Mn₃Pt (space group R3̄m) | r²SCAN | net spin moment 2.70 μ_B/atom
AcCuF₆ (space group C2/m), at 10 GPa | r²SCAN | net spin moment 0.00 μ_B/atom
MnNi5 (space group Cmmm), +3.38% shear strain between [100] and [010] | LDA | net spin moment 1.06 μ_B/atom
VSnPtSe₆ (space group Cm) | PBEsol+SOC | net spin moment 0.15 μ_B/atom
Cs₂AlVTe₄ (space group C2) | r²SCAN | net spin moment 0.25 μ_B/atom
MoVTe₄ (space group P6̄m2), -1.5% uniaxial strain along [1-100] | HSE06 | net spin moment 0.17 μ_B/atom
Li₃RhO₄ (space group Cmmm) | revPBE0 | net spin moment 0.00 μ_B/atom
HfVSi2O7 (space group C2) | r²SCAN | net spin moment 0.27 μ_B/atom
MnIrCoGe (space group F4̄3m), at 3 GPa | r2SCAN-L | net spin moment 1.25 μ_B/atom
WPt2Ni (space group I4/mmm), on the lattice of WRu2Ni | r²SCAN | net spin moment 0.00 μ_B/atom
Zn₂Co₂N (space group P4/mmm) | PBEsol+SOC | net spin moment 0.25 μ_B/atom
Sr₂Fe₂OS₂F₂ (space group I4/mmm) | r²SCAN | net spin moment 0.89 μ_B/atom
Hf₃VCN₃ (space group Pmmm) | r²SCAN (remark: doubtful) | net spin moment 0.29 μ_B/atom
CrAu4 (space group C2/m), +4.5% biaxial strain in the (001) plane | LDA | net spin moment 0.00 μ_B/atom
CoRu₃Pd₄Si₄ (space group I4̄2m) | HSE12s | net spin moment 0.41 μ_B/atom
HgMnSe2 (space group R3m) | HSE06 (remark: not the ground state) | net spin moment 1.25 μ_B/atom
HfCuNiAl (space group F4̄3m), on the lattice of HfPdNiAl | TPSS | net spin moment 0.00 μ_B/atom
Er2SbO2 (space group I4/mmm) | MS1 | net spin moment 1.18 μ_B/atom
Ba₂LaRuO₆ (space group R3̄), +2% uniaxial strain along [0001], other dimensions held | r²SCAN (remark: not the ground state) | net spin moment 0.30 μ_B/atom
NaFeI₄ (space group I4̄) | PBEsol+SOC | net spin moment 0.00 μ_B/atom
MnB2 (space group Cmmm) | PBEsol (remark: not the ground state) | net spin moment 0.58 μ_B/atom [experiment: MnB2 (AlB2 type, P6/mmm): saturation moment per atom = 0.0833 μB (bulk magnetic measurements)]
VTaO4 (space group F222) | r²SCAN (remark: not the ground state) | net spin moment 0.00 μ_B/atom
wolframite-type NiMoO₄ (space group P2/c), -3% biaxial strain in the (001) plane | M05 (remark: not the ground state) | net spin moment 0.33 μ_B/atom
Ca₄CdCuO₆ (space group C2/m) | WC (remark: doubtful: the run may have ended in a false, metastable or unconverged electronic or spin state) | net spin moment 0.00 μ_B/atom
FeZn₂Cu (space group P4/mmm) | PBEsol | net spin moment 0.50 μ_B/atom
L21 MnCo₂Sn, +1.12% shear strain between [110] and [001] | LDA | net spin moment 1.25 μ_B/atom [experiment: unstrained MnCo2Sn (Fm-3m): saturation moment per atom = 1.27 μB (saturation magnetisation)]
Ba₂IrZnO₆ (space group Fm3̄m), at 12 GPa | r²SCAN (remark: not the ground state) | net spin moment 0.30 μ_B/atom
CrGeF6 (space group R-3) | HSE06 | net spin moment 0.50 μ_B/atom
K2RuClBr5 (space group I4mm) | r²SCAN (remark: doubtful: it relaxed to a cell whose proportions differ from the given one's by over 8%) | net spin moment 0.22 μ_B/atom
MoMn2O6 (space group P-31m) | r2SCAN+rVV10 | net spin moment 0.88 μ_B/atom
LaMn₂Ga₂C (space group P4/mmm) | r²SCAN | net spin moment 0.87 μ_B/atom
VZrPtS₆ (space group P3m1) | LDA | net spin moment 0.12 μ_B/atom